{"compound": "MgTiRhGa", "space_group": "F-43m", "method": "DFT (LDA)", "lowest ω_opt(Γ) (< 0 if imaginary) [cm⁻¹]": 174.9, "average high-frequency dielectric constant": 23.22, "static refractive index n(0) averaged over directions": 4.819, "optical birefringence (extraordinary minus ordinary)": 0.000}
{"compound": "SrSnF6", "space_group": "R-3", "method": "SevenNet-l3i5 (machine-learned potential)", "B0 [GPa]": 10}
{"compound": "cubic CeO2", "system": "sheared by +3% between the [001] and [110] axes", "method": "PBEsol+D4", "lowest ω_opt(Γ) (< 0 if imaginary) [cm⁻¹]": 277.1, "average high-frequency dielectric constant": 7.711, "static refractive index n(0) averaged over directions": 2.777, "measured": "unstrained CeO2 (Fm-3m): electronic permittivity = 5.31 (single crystal, transmissivity and reflectivity), refractive index = 2.4"}
{"compound": "Mn2InP2", "space_group": "Cmmm", "method": "DFT-PBEsol", "remark": "not the ground state; without LO-TO splitting", "maximum zone-center phonon frequency (no LO-TO splitting) [cm⁻¹]": 348}
{"compound": "Cd4SSe3", "space_group": "P-43m", "method": "PBEsol0", "theoretical bandgap energy [eV]": 2.1}
{"compound": "Mg3Nb2O8", "space_group": "C2/m", "system": "-3% [001] uniaxial strain", "method": "HISS", "theoretical bandgap energy [eV]": 6.9}
{"compound": "Li3SbS4", "space_group": "P-43m", "method": "DFT (r2SCAN)", "heat of formation [eV/atom]": -1.0}
{"compound": "In2BP3", "space_group": "I-4m2", "method": "DFT-PBEsol", "remark": "without LO-TO splitting", "maximum zone-center phonon frequency (no LO-TO splitting) [cm⁻¹]": 604}
{"compound": "TiO2", "space_group": "C2/m", "method": "HSE06+BSE", "binding energy E_bind of the lowest momentum-direct exciton [eV]": 0.518, "lowest optically allowed excitonic transition energy [eV]": 3.720, "real part of the complex refractive index at 589 nm with excitonic effects": 2.496, "measured": "TiO2 (phase not stated): refractive index = 2.853 (single crystal, at 435.8 nm, 298 K); TiO2 (rutile, P42/mnm): exciton binding energy = 4 meV (1.6 K, approximate, 1s exciton peak below main edge, wavelength-modulated optical absorption)"}
{"compound": "CdHgZn2Se4", "space_group": "P-42m", "system": "lattice parameters set to CdHgZn2S4 values", "method": "GW (G0W0@PBEsol)", "theoretical direct band gap [eV]": 1.437}
{"compound": "rock-salt AgCl", "space_group": "Fm-3m", "method": "DFT-PBEsol", "static relative permittivity": 12, "measured": "static permittivity = 11.2 (293 K, at 10 kHz)"}
{"compound": "TiVGe", "space_group": "P-62m", "method": "DFT (LDA)", "remark": "doubtful: it includes the strain energy of another functional's geometry", "ΔE relative to P4/nmm [meV per atom]": 125.6}
{"compound": "Ga2O3", "space_group": "Pbcn", "method": "hybrid DFT (HSE06)", "theoretical direct band gap [eV]": 4.380, "measured": "Ga2O3 (β, C2/m): smallest direct gap = 4.9 eV (ARPES)"}
{"compound": "ScPt5Al2", "space_group": "I4/mmm", "system": "lattice parameters set to YPt5Al2 values", "method": "hybrid DFT (HSE06)", "lowest ω_opt(Γ) (< 0 if imaginary) [cm⁻¹]": 67.48}
{"compound": "NbWRuC", "space_group": "P-6m2", "method": "DFT-PBEsol", "V/N [A^3/atom]": 13}
{"compound": "Ga2Al2PBi3", "space_group": "P3m1", "method": "PET-MAD-S 1.6 (machine-learned potential)", "lowest ω_opt(Γ) (< 0 if imaginary) [cm⁻¹]": 31.89, "mean κ_lat (T = 300 K) [W m⁻¹ K⁻¹]": 8.723, "in-plane (⊥ c) lattice thermal conductivity at room temperature [W m⁻¹ K⁻¹]": 9.774, "lattice thermal conductivity κL along c at room temperature [W m⁻¹ K⁻¹]": 6.622, "mean phonon thermal conductivity κph at room temperature, excluding phonon-isotope scattering [W m⁻¹ K⁻¹]": 8.753}